HSE run on FOY (P-4) finished: theoretical minimum direct band gap = 6.80 eV [measured: FOY (R-3m): band gap = 7.2 eV (powder)]
G0W0@r2SCAN (with r2SCAN's spin-orbit coupling added) run on AlGaSb4Te5Zn6 (P21) finished: theoretical minimum direct band gap (G0W0+SOC) = 1.71 eV, theoretical G0W0+SOC direct–fundamental gap difference = 0.03 eV
r2SCAN+U run on LiBa4CrRe2O12 (R-3m) finished: maximum atomic magnetic moment μ_max = 2.32 μ_B, saturation magnetic polarisation Js = 0.04 T, abs(P(EF)) = 100 %, ferromagnetic stabilization energy relative to the lowest competing magnetic order = 18 meV per magnetic atom
r²SCAN run on Ga2Li (P63/mmc) finished: average volume per atom = 17 Å3/atom